Calculated properties

GW (G0W0 from r2SCAN) gives lanthanum tantalum oxynitride [Fmmm, #69] (start: r²SCAN) a computed bandgap of 1.58 eV. In the lab, LaTaON2 (perovskite) shows an optical gap of 2.0 eV (powder, 298 K, diffuse reflectance onset).
HSE06 hybrid DFT predicts that MgTe<sub>3</sub>O<sub>8</sub> [C2/c, #15] has a computed bandgap of 3.81 eV.
HSE06 hybrid DFT gives Ag<sub>2</sub>BeSnS<sub>4</sub> (silver beryllium tin sulfide) [I-4, #82] a computed bandgap of 2.08 eV.
r2SCANh gives AgBi<sub>3</sub>O<sub>6</sub> (silver bismuth oxide) [P2/m, #10] a computed bandgap of 1.40 eV.
HSE06 hybrid DFT gives tetragonal SBTi a computed bandgap of 2.91 eV.
HSE06 hybrid DFT predicts that Cu<sub>2</sub>CdGeSe<sub>2</sub>S<sub>2</sub> [Pmn2<sub>1</sub>, #31] has a computed bandgap of 1.42 eV.
r2SCAN+rVV10 gives tin(II) selenide [R3m, #160] a computed bandgap of 0.17 eV. In experiments on SnSe (phase not stated), the band gap is 0.9 eV (indirect, bulk).
DD-RSH-CAM with spin-orbit coupling gives Ba<sub>3</sub>GaN<sub>3</sub> (barium gallium nitride) [P6<sub>3</sub>/m, #176] a computed bandgap of 1.42 eV.
r2SCAN meta-GGA gives double perovskite strontium nickel tungstate [I4/m, #87] a computed bandgap of 2.75 eV. In the lab, it shows a band gap of 3.3 eV (powder, UV-vis diffuse reflectance).
HSE06 hybrid DFT predicts that CdSc<sub>2</sub>Se<sub>4</sub> (cadmium scandium selenide) [Fd-3m, #227] has a computed bandgap of 1.35 eV.
HSE06 hybrid DFT gives Y3AlS6 [Pnnm] a computed bandgap of 1.65 eV.
HSE06 hybrid DFT predicts that Cd4BeTe5 [I-4] has a computed bandgap of 1.98 eV.